Calculated properties

According to G0W0+BSE, Cl6Cs2LiSc in No. 225 has a lowest direct exciton binding energy of 1.663 eV, a lowest optically allowed excitonic transition energy of 6.246 eV and a real part of the complex refractive index at 589 nm with excitonic effects of 1.762.
At the r2SCAN+rVV10 level, Te2Se in R3m (+2.4% biaxial strain in the (0001) plane) shows an energy relative to the unstrained structure of 8.018 meV per atom and a mean in-plane normal stress in the tension-positive convention of 1.690 GPa.
According to r2SCAN meta-GGA, AsGaIn5P5 in No. 156 (+2% biaxial strain in the (11-20) plane) has a relative change in the (11-20) interplanar spacing of -1.235 %.
At the vdW-DF2 level, Ti2IrSi2 in Immm (remark: doubtful: the average over energy may be far from the value at the Fermi level itself, and can even change the other way) shows a N(E) within ~0.4 eV of EF of 0.826 states/eV per atom.
At the PET-OMAD-S (machine-learned potential) level, InGaAl2O6 in R-3 shows a bulk modulus B0 of 169 GPa.
According to PET-MAD-S 1.6 (machine-learned potential), IrPTi in No. 189 has a c44 of 79.36 GPa, a Poisson's ratio (Hill) of 0.300, a longitudinal acoustic velocity (polycrystalline average) of 5.468 km s⁻¹, a transverse elastic wave velocity in the polycrystal of 2.920 km s⁻¹ and a ΘD (elastic) of 403.3 K.
At the PBEsol+SOC level, BaLaPd2 in No. 123 (remark: doubtful: it includes the strain energy of another functional's geometry) shows a formation energy per atom of -0.60 eV/atom.
According to vdW-DF3-opt1, GeSbF5 in C2/c (remark: doubtful: it includes the strain energy of another functional's geometry) has a formation energy per atom of -2.19 eV/atom.
At the r2SCAN meta-GGA level, Cu4Ti3 in No. 139 (-2% biaxial strain in the (001) plane) shows a volume per atom of 13.5 Å^3/atom. As measured, unstrained Cu4Ti3 (I4/mmm) has a volume of 13.86 Å³/atom (diffraction).
At the PET-OMat-S (machine-learned potential) level, AgCuLa2 in No. 38 shows a wavenumber of the lowest-lying optical phonon at the Brillouin zone centre (negative if imaginary) of 69.01 cm^-1.
At the HSE06 hybrid DFT level, HgPt4 in No. 166 shows a formation energy per atom of 0.03 eV/atom.
At the r2SCAN meta-GGA level, HgSeSn3Te3 in No. 38 shows a mass density of 6.706 g/cc, an average distance from each atom to its closest neighbor of 2.890 Å, an a-axis length of 4.458 Å, a b lattice parameter of 12.00 Å, a lattice parameter c of 9.425 Å and a mean Hg-site bond distance (CN = 6) of 3.285 Å.
According to HLE17, GaZn2SbSO5 in P1 has a calculated minimum direct band gap of 0.919 eV.
At the HSE06 hybrid DFT level, Mo2NbTaW8 in No. 8 shows a formation energy per atom of -0.07 eV/atom.
According to r2SCAN meta-GGA, AsHSr in No. 160 (on the lattice of SrPH) has a calculated energy gap of 0.81 eV.
At the DFT (PBEsol) level, BaLaNi2P2 in No. 164 (on the lattice of BaLaNi2As2) shows a N(E) within ~0.2 eV of EF of 0.484 states/eV per atom.
At the r2SCAN meta-GGA level, Cu4InSc in No. 216 (+2.4% uniaxial strain along [001]) shows a N(E) within ~0.2 eV of EF of 0.099 states/eV per atom, an energy relative to the unstrained structure of 3.661 meV per atom and an applied uniaxial stress (σ > 0 for tension) of 3.376 GPa.
According to MACE-MPA-0 (machine-learned potential), Mg2Hf2AsP3 in Pm (at 6 GPa) (remark: without LO-TO splitting) has an ω_max(Γ) of 333 cm^-1.
At the HSE06 hybrid DFT level, InN in No. 216 shows a calculated energy gap of 0.54 eV. In the lab, it shows a band gap of 0.61 eV (zincblende, direct).
According to r2SCAN meta-GGA, Bi2Pd in No. 12 has a volume per atom of 25.2 Å^3/atom. Experiment gives Bi2Pd (I4/mmm) a volume of 24.46 Å³/atom (diffraction).
According to r2SCAN meta-GGA, stannite Cu2Se4SnZn (-1% biaxial strain in the (110) plane) has a relative change in the (110) interplanar spacing of 0.827 %.
At the MS-PBEl level, I2Li4O in No. 139 (remark: doubtful: it relaxed to a cell whose proportions differ from the given one's by over 8%) shows an average electron effective mass of 0.39 m0.
At the WC level, Cd3Zn2S4Se in R3m shows a calculated minimum direct band gap of 0.555 eV.
According to PET-MAD-S 1.6 (machine-learned potential), C54 TiGe2 in Fddd (-1% biaxial strain in the (001) plane) (remark: without LO-TO splitting) has an ω_max(Γ) of 304 cm^-1.
According to DFT (PBEsol), Ba3Se2Te in P-3m1 has a c13 of 28.16 GPa, a c33 of 55.71 GPa, a c44 of 29.96 GPa, a Poisson's ratio (Hill) of 0.264, a longitudinal acoustic velocity (polycrystalline average) of 3.547 km s⁻¹ and a transverse elastic wave velocity in the polycrystal of 2.010 km s⁻¹.
According to MVS, AgCNS in No. 8 has a calculated energy gap of 3.06 eV. When AgCNS (C2/c) is measured, the band gap is 3.4 eV (powder, nanostructure, diffuse reflectance).
At the DFT (PBEsol) level, CrP2 in P-6m2 shows a bulk modulus B0 of 149 GPa.
According to r2SCANh, AlMgNS in No. 123 has a calculated minimum direct band gap of 1.324 eV.
At the PET-MAD-S 1.6 (machine-learned potential) level, YAgSe2 in P-421m shows a formation energy per atom of -1.45 eV/atom.
At the HSE06 hybrid DFT level, Br6SnSr in No. 225 shows a volume per atom of 45.1 Å^3/atom.
According to MACE-MPA-0 (machine-learned potential), TiPdIn in Cmcm (remark: without LO-TO splitting) has an ω_max(Γ) of 176 cm^-1.
At the r2SCAN+D3(BJ) level, B2NP in No. 115 shows an average electron effective mass of 0.32 m0.